Calculated properties

Al4Hf2Zr [I4/mmm] by PBEsol → mean atomic volume 18.7 Å³/atom
Ag3Se4Zr [Amm2] by PBEsol → mean atomic volume 26.2 Å³/atom
Al3As2B4P5 [Imm2], under biaxial strain of -1.5% in the (010) plane by PBEsol → mean atomic volume 15.3 Å³/atom
scheelite-type lutetium orthovanadate, under biaxial strain of -3.6% in the (110) plane by r2SCAN → mean atomic volume 11.0 Å³/atom [lab value: unstrained LuVO4 (I41/amd): volume = 12.80 Å³/atom (298 K, diffraction)]
orthorhombic strontium molybdate(IV), uniaxial [001] strain of +1.5% by PET-OMat-S (machine-learned potential) → mean atomic volume 13.3 Å³/atom
MgInBr3 [Pnma] by r2SCAN → mean atomic volume 29.3 Å³/atom [lab value: volume = 28.69 Å³/atom (diffraction)]
Ge4SSeSn4Te6 [Pm], under biaxial strain of +2% in the (001) plane by HSE06 → mean atomic volume 28.3 Å³/atom
BaGe3Pt [I4mm] by r2SCAN → mean atomic volume 21.6 Å³/atom [lab value: volume = 21.31 Å³/atom (293 K, diffraction)]
MnFe [Cmmm] by r2SCAN (remark: doubtful) → mean atomic volume 13.5 Å³/atom
Bi2OSc2 [P4/mmm], pressure: 8 GPa by r2SCAN → mean atomic volume 20.3 Å³/atom
Cs3F6Ti [I4/mmm] by LDA → mean atomic volume 19.7 Å³/atom
MgTiCuGa [Pmmm] by rMS-RPBEl → mean atomic volume 15.8 Å³/atom
La4AgSe7 [C2/m] by r2SCAN → mean atomic volume 28.5 Å³/atom
FeGaIrPt [F-43m] by TM → mean atomic volume 13.8 Å³/atom
BiGeTe2Zr2 [P-4m2] by r²SCAN+D3(BJ) → mean atomic volume 23.8 Å³/atom
BaCu2Sb2 [P4/nmm] by PET-OMat-S (machine-learned potential) → mean atomic volume 24.0 Å³/atom
CdK2Sb2Sr [P-4m2] by PBEsol → mean atomic volume 35.6 Å³/atom
Nb5Ni2 [I4/mmm] by HSE06 → mean atomic volume 15.8 Å³/atom
GePb2Te3 [Immm] by PET-MAD-S 1.6 (machine-learned potential) → mean atomic volume 32.4 Å³/atom
PbSe4Sn2Zn [P2/m] by r2SCAN → mean atomic volume 25.7 Å³/atom
CdO4Sc2 [Fd-3m], pressure: 4 GPa by CHGNet 0.3.0 (machine-learned potential) → mean atomic volume 13.0 Å³/atom
NiTiY [Pnma] by r²SCAN+rVV10 → mean atomic volume 18.8 Å³/atom
Mo15Ta [Pm-3m] by PBEsol → mean atomic volume 15.4 Å³/atom
CoNiW2P4 [P-3m1], at 3 GPa by r2SCAN → mean atomic volume 13.1 Å³/atom